With PBE+D3(BJ), we obtain for gamma-InSe a unit cell dimension a of 4.037 Å, a c lattice constant of 24.90 Å, a density ρ of 5.492 g/cm3, an average nearest-neighbour interatomic distance of 2.661 Å, a minimum first-shell distance around In of 2.660 Å and a distance from In to its farthest first-shell neighbor of 2.793 Å. In experiments on it, a = 4.002, c = 24.961 Å (gamma polytype, rhombohedral, X-ray diffraction) and the density is 5.59 g/cm³ (rhombohedral).
With GGA-PBE, we obtain for MnP-type NiSi ((001) plane strained biaxially by -2%) a unit cell dimension a of 5.042 Å, a b-axis length of 3.322 Å, a c lattice constant of 5.727 Å, a density ρ of 6.009 g/cm3, an average nearest-neighbour interatomic distance of 2.273 Å and a minimum first-shell distance around Ni of 2.273 Å. When NiSi (Pnma) is measured, a = 5.182, b = 3.334, c = 5.619 Å (powder X-ray diffraction, on the paper's own axes). When unstrained NiSi (B31 (MnP type), Pnma) is measured, the density is 5.86 g/cm³.
Calculations on ZrTe2 [P-3m1] (at 2 GPa) with PBE+D3(BJ) yield a unit cell dimension a of 3.814 Å, a c lattice constant of 6.432 Å, a density ρ of 7.098 g/cm3, an average nearest-neighbour interatomic distance of 2.868 Å, a minimum first-shell distance around Zr of 2.868 Å and a distance from Zr to its farthest first-shell neighbor of 2.868 Å. Experiment gives ZrTe2 (CdI2 type, P-3m1) at ambient pressure a = 3.95 Å. Experiment gives ZrTe2 (P-3m1) at ambient pressure a density of 6.38 g/cm³.
Calculations on TiCuRbN2 [P-4m2] (-0.75% [001] uniaxial strain) with GGA-PBEsol yield a unit cell dimension a of 3.567 Å, a c lattice constant of 6.372 Å, a density ρ of 4.606 g/cm3, an average nearest-neighbour interatomic distance of 2.184 Å, a minimum first-shell distance around Cu of 2.010 Å and a distance from Cu to its farthest first-shell neighbor of 2.010 Å.
With GGA-PBEsol, we obtain for PdFe [R-3m] a unit cell dimension a of 2.674 Å, a c lattice constant of 12.86 Å, a density ρ of 10.15 g/cm3, an average nearest-neighbour interatomic distance of 2.641 Å and a closest interatomic contact involving palladium of 2.641 Å.
With GGA-PBEsol, we obtain for Ni2PdPtGe4 [Pm] (-2.4% [010] uniaxial strain) a unit cell dimension a of 5.586 Å, a b-axis length of 3.481 Å, a c lattice constant of 6.004 Å, a density ρ of 10.09 g/cm3, an average nearest-neighbour interatomic distance of 2.408 Å and a minimum first-shell distance around Pt of 2.408 Å.
Calculations on Al16Fe3Tm4 [P4/mmm] with GGA-PBE yield a unit cell dimension a of 6.000 Å and a c lattice constant of 11.14 Å.
Calculations on Al4CuRh [Cmmm] (at 5 GPa) with r²SCAN yield a unit cell dimension a of 5.410 Å, a b-axis length of 8.352 Å, a c lattice constant of 4.182 Å, a density ρ of 4.822 g/cm3, an average nearest-neighbour interatomic distance of 2.486 Å and a minimum first-shell distance around Al of 2.485 Å.
Calculations on ordered Hg0.5Zn0.5Se0.5Te0.5 [R3m] with r²SCAN yield a unit cell dimension a of 4.350 Å, a c lattice constant of 21.21 Å, a density ρ of 6.773 g/cm3, an average nearest-neighbour interatomic distance of 2.556 Å, a minimum first-shell distance around Se of 2.440 Å and a distance from Se to its farthest first-shell neighbor of 2.691 Å.
With GGA-PBEsol, we obtain for SnMgNa2 [P63/mmc] (+2% [0001] uniaxial strain) a unit cell dimension a of 5.013 Å, a c lattice constant of 10.16 Å, a density ρ of 2.840 g/cm3, an average nearest-neighbour interatomic distance of 3.107 Å, a minimum first-shell distance around Mg of 2.894 Å and a distance from Mg to its farthest first-shell neighbor of 2.894 Å. In the lab, unstrained SnMgNa2 (P63/mmc) shows a = 5.049, c = 10.095 Å (single crystal, single-crystal X-ray diffraction).
Calculations on beta-Si3N4 with GGA-PBE yield a unit cell dimension a of 7.662 Å, a c lattice constant of 2.925 Å, a density ρ of 3.133 g/cm3, an average nearest-neighbour interatomic distance of 1.745 Å, a minimum first-shell distance around Si of 1.742 Å and a distance from Si to its farthest first-shell neighbor of 1.748 Å. When it is measured, a = 7.595, c = 2.902 Å (β, X-ray diffraction) and the density is 3.1 g/cm³ (β, ceramic, hot-pressed).
With GGA-PBE, we obtain for SnS2 [I-42d] ((001) plane strained biaxially by +2.4%) a unit cell dimension a of 6.286 Å, a c lattice constant of 9.602 Å, a density ρ of 3.201 g/cm3, an average nearest-neighbour interatomic distance of 2.435 Å, a minimum first-shell distance around S of 2.435 Å and a distance from S to its farthest first-shell neighbor of 2.435 Å. In the lab, unstrained SnS2 (P-3m1) shows a density of 4.5 g/cm³ (288 to 298 K).
Calculations on Zn2CdSe3 [P3m1] (P3m1 configuration, 33% heteroatomic pairs) with r²SCAN yield a unit cell dimension a of 4.097 Å, a c lattice constant of 20.39 Å, a density ρ of 5.381 g/cm3 and an average nearest-neighbour interatomic distance of 2.484 Å.
With GGA-PBE, we obtain for Ba2CuS3 [P-6] (at 6 GPa) a unit cell dimension a of 7.050 Å, a c lattice constant of 4.242 Å, a density ρ of 3.950 g/cm3, an average nearest-neighbour interatomic distance of 2.411 Å, a minimum first-shell distance around Ba of 2.881 Å and a distance from Ba to its farthest first-shell neighbor of 3.001 Å.
Calculations on double perovskite MoNiBa2O6 with PBE+U yield a unit cell dimension a of 8.133 Å. Measurements on it find a = 8.049 Å (diffraction).
Calculations on FePtPdNi [Pmm2] with GGA-PBE yield a unit cell dimension a of 3.757 Å, a b-axis length of 3.810 Å, a c lattice constant of 11.44 Å, a density ρ of 12.66 g/cm3, an average nearest-neighbour interatomic distance of 2.637 Å and a minimum first-shell distance around Ni of 2.572 Å.
Calculations on CoB [Pnma] (at 20 GPa) with r²SCAN yield a unit cell dimension a of 5.002 Å, a b-axis length of 2.994 Å, a c lattice constant of 3.828 Å, a density ρ of 8.080 g/cm3, an average nearest-neighbour interatomic distance of 1.924 Å and a minimum first-shell distance around B of 1.814 Å. When CoB (Pnma) is measured, a = 5.247, b = 3.045, c = 3.954 Å (Guinier powder XRD, on the paper's own axes). When CoB (Pnma) at ambient pressure is measured, the density is 7.25 g/cm³ (291 K).
With PBE+D3(BJ), we obtain for Mo3ZrS8 [Pmm2] ((010) plane strained biaxially by -1.2%) a unit cell dimension a of 3.189 Å, a b-axis length of 12.00 Å, a c lattice constant of 5.566 Å, a density ρ of 4.956 g/cm3, an average nearest-neighbour interatomic distance of 2.416 Å and a minimum first-shell distance around Zr of 2.483 Å.
Calculations on Ti2PbCaO6 [P4/mmm] with GGA-PBEsol yield a unit cell dimension a of 5.498 Å, a c lattice constant of 3.885 Å, a density ρ of 6.207 g/cm3, an average nearest-neighbour interatomic distance of 2.102 Å, a minimum first-shell distance around Ca of 2.719 Å and a distance from Ca to its farthest first-shell neighbor of 2.749 Å.
Calculations on SnBaF6 [R-3] ((0001) plane strained biaxially by -0.75%) with r²SCAN yield a unit cell dimension a of 7.330 Å, a c lattice constant of 7.397 Å, a density ρ of 5.355 g/cm3, an average nearest-neighbour interatomic distance of 2.080 Å, a minimum first-shell distance around Ba of 2.766 Å and a distance from Ba to its farthest first-shell neighbor of 2.913 Å. Measurements on unstrained SnBaF6 (R-3) find a = 7.428, c = 7.418 Å (single crystal, single-crystal X-ray diffraction).
With GGA-PBEsol, we obtain for ordered In0.5Al0.5P0.5Sb0.5 [R3m] ((0001) plane strained biaxially by +1.2%) a unit cell dimension a of 4.264 Å, a c lattice constant of 20.94 Å, a density ρ of 4.451 g/cm3, an average nearest-neighbour interatomic distance of 2.568 Å, a minimum first-shell distance around In of 2.550 Å and a distance from In to its farthest first-shell neighbor of 2.728 Å.
Calculations on Fe3Cu3SSe5 [P3m1] with rev-vdW-DF2 yield a unit cell dimension a of 3.826 Å, a c lattice constant of 18.14 Å, a density ρ of 5.671 g/cm3, an average nearest-neighbour interatomic distance of 2.333 Å, a minimum first-shell distance around Se of 2.331 Å and a distance from Se to its farthest first-shell neighbor of 2.564 Å.
With GGA-PBE, we obtain for AlCuTi2 [P3m1] a unit cell dimension a of 2.870 Å, a c lattice constant of 8.780 Å, a density ρ of 4.937 g/cm3 and an average nearest-neighbour interatomic distance of 2.688 Å.
With r²SCAN, we obtain for ordered Mg0.5Cd0.5S0.25Se0.25Te0.5 [Pmm2] a unit cell dimension a of 4.396 Å, a b-axis length of 8.838 Å, a c lattice constant of 6.136 Å, a density ρ of 4.456 g/cm3, an average nearest-neighbour interatomic distance of 2.611 Å and a minimum first-shell distance around Mg of 2.502 Å.
With GGA-PBE, we obtain for ordered Mg0.5Zn0.5O [Pmn21] (-0.8% [001] uniaxial strain) a unit cell dimension a of 3.307 Å, a b-axis length of 11.41 Å, a c lattice constant of 5.186 Å, a density ρ of 4.132 g/cm3, an average nearest-neighbour interatomic distance of 1.990 Å and a minimum first-shell distance around O of 1.979 Å.
Calculations on MoTaAs3 [C2/m] (+1% uniaxial strain along [100]) with GGA-PBE yield a unit cell dimension a of 13.63 Å, a b-axis length of 3.322 Å, a c lattice constant of 9.819 Å, a density ρ of 9.057 g/cm3, an average nearest-neighbour interatomic distance of 2.563 Å and a minimum first-shell distance around Mo of 2.539 Å.
Calculations on InSc4Y3N8 [Pmmm] with GGA-PBEsol yield a unit cell dimension a of 3.299 Å, a b-axis length of 6.557 Å, a c lattice constant of 9.316 Å, a density ρ of 5.548 g/cm3 and an average nearest-neighbour interatomic distance of 2.314 Å.
With r²SCAN, we obtain for WTiSi4 [Amm2] (-1.2% [001] uniaxial strain) a unit cell dimension a of 3.866 Å, a b-axis length of 3.376 Å, a c lattice constant of 12.74 Å, a density ρ of 6.873 g/cm3, an average nearest-neighbour interatomic distance of 2.550 Å and a minimum first-shell distance around Ti of 2.621 Å.
With r²SCAN, we obtain for YScTaNbO8 [P2] (-3.6% uniaxial strain along [001]) a unit cell dimension a of 5.057 Å, a b-axis length of 5.709 Å, a c lattice constant of 4.996 Å, a density ρ of 6.172 g/cm3, an average nearest-neighbour interatomic distance of 1.951 Å and a minimum first-shell distance around O of 1.869 Å.
With GGA-PBEsol, we obtain for InSc5N6 [P2/m] a unit cell dimension a of 5.508 Å, a b-axis length of 3.185 Å, a c lattice constant of 7.778 Å, a density ρ of 5.155 g/cm3, an average nearest-neighbour interatomic distance of 2.223 Å and a lattice angle β of the conventional cell of 90.31 deg.
With GGA-PBEsol, we obtain for Ni2PtCo [Pmmm] a unit cell dimension a of 2.588 Å, a b-axis length of 3.516 Å, a c lattice constant of 5.149 Å, a density ρ of 13.16 g/cm3 and an average nearest-neighbour interatomic distance of 2.460 Å.
Calculations on GaAlB2N4 [P3m1] (at 2 GPa) with PBE+D3(BJ) yield a unit cell dimension a of 2.604 Å, a c lattice constant of 13.27 Å, a density ρ of 3.715 g/cm3, an average nearest-neighbour interatomic distance of 1.744 Å, a minimum first-shell distance around N of 1.504 Å and a distance from N to its farthest first-shell neighbor of 2.098 Å.